Simulation summary

DD-r2SCANH gives Ba2MgMoO6 (Fm-3m) a calculated band-gap energy of 4.2 eV. Measurements on Ba2MgMoO6 (Fm-3m) find a band gap of 2.7 eV (powder, diffuse reflectance).
GGA-PBEsol gives rhombohedral InAl$_{3}$N$_{3}$As (R3m) (+1.5% biaxial strain in the (0001) plane, other dimensions held) a calculated band-gap energy of 0.0 eV.
DD-RSH-CAM gives BeGePAs (I212121) a calculated band-gap energy of 1.4 eV.
PBEsol+DMFT predicts that orthorhombic Sr$_{2}$YScNi$_{4}$Zn$_{2}$ (C222) has a calculated band-gap energy of 0.0 eV.
GLLB-SC gives orthorhombic BaSrZnF$_{6}$ (Imm2) a calculated band-gap energy of 8.8 eV.
HISS gives cubic Mg$_{5}$Cd$_{3}$C$_{4}$ (P-43m) a calculated band-gap energy of 1.2 eV.
LDA gives tetragonal TlCuSe (P4/nmm) a calculated band-gap energy of 0.0 eV. In the lab, TlCuSe (P4/nmm) shows a band gap of 0.56 eV (polycrystal, doped, Arrhenius fit of Hall carrier density).
GGA-PBEsol gives tetragonal NbAu$_{2}$Ag (P4/mmm) a calculated band-gap energy of 0.0 eV.
HSE06 predicts that orthorhombic CGe$_{3}$Si (Imm2) has a calculated band-gap energy of 0.0 eV.
HSE06 predicts that Ag2HSeI (P21/m) has a calculated band-gap energy of 1.6 eV.
GGA-PBEsol predicts that tetragonal Sr$_{2}$BaBN$_{3}$ (P4/mmm) has a calculated band-gap energy of 0.0 eV.
GW (G0W0@PBEsol) predicts that monoclinic AlHF$_{2}$ (C2/c) has a calculated band-gap energy of 9.6 eV.
HSE06 gives CaSr2Sb2 (P-3m1) a calculated band-gap energy of 0.9 eV.
HSE06+D3(BJ) gives trigonal InGaSSe (P3m1) (-1.5% biaxial strain in the (0001) plane) a calculated band-gap energy of 1.8 eV.
HSE06 predicts that 2H-zinc(II) selenide (-4.5% biaxial strain in the (10-10) plane, other dimensions held) has a calculated band-gap energy of 2.8 eV. Measurements on unstrained ZnSe (wurtzite, P63mc) find a band gap of 2.83 eV.
revPBE0 predicts that hexagonal NaAlSi (P6$_{3}$/mmc) has a calculated band-gap energy of 1.4 eV. Experiment gives NaAlSi (P4/nmm) a band gap of 0 eV (a metal, no gap).
HSE06 gives tetragonal La$_{2}$O$_{2}$ClBr (P4mm) a calculated band-gap energy of 5.6 eV.
AM05 predicts that monoclinic Sr$_{2}$ZrTiO$_{6}$ (C2/m) (-0.8% biaxial strain in the (001) plane) has a calculated band-gap energy of 2.7 eV.
HSE06 predicts that 10H-SiC (P3m1) (at 16 GPa) has a calculated band-gap energy of 2.9 eV. Experimentally, SiC (4H, P63mc) at ambient pressure has a band gap of 3.26 eV (indirect).
HISS predicts that trigonal Ta$_{2}$C (ditantalum carbide) (P-31m) has a calculated band-gap energy of 0.0 eV. In the lab, Ta2C (hexagonal) shows a band gap of 0 eV (metallic, no gap).
LC-ωPBE gives GaBNAs (P-6m2) a calculated band-gap energy of 4.2 eV.
HSE06 predicts that tetragonal MoNi$_{4}$ (I4/m) (+3% biaxial strain in the (001) plane, other dimensions held) has a calculated band-gap energy of 0.0 eV. When unstrained MoNi4 (I4/m) is measured, the band gap is 0 eV (metallic, no gap).
GGA-PBEsol predicts that monoclinic Rb$_{2}$BaSn$_{2}$Te$_{4}$ (C2/m) (on the lattice of Cs2BaSn2Te4) has a calculated band-gap energy of 0.6 eV.
HSE06 gives tetragonal MoPt$_{2}$ (I4/mmm) a calculated band-gap energy of 0.0 eV.